KSmSe2 (R-3m, rhombohedral); r2SCAN+rVV10 (remark: 4f levels left out); calculated energy gap: 2.17 eV
γ-MnO2 (C2/m, monoclinic); r2SCAN+U; calculated energy gap: 1.16 eV [expt.: MnO2 (β): band gap 0.26 eV (thermal gap from intrinsic conduction, intrinsic conductivity vs temperature)]
NbO2F (Cc); r2SCAN; calculated energy gap: 2.78 eV [expt.: NbO2F (alloy, Pm-3m): band gap 3.29 eV (UV-vis diffuse reflectance)]
Ca(OH)Cl (P63mc, hexagonal); r2SCAN; calculated energy gap: 6.12 eV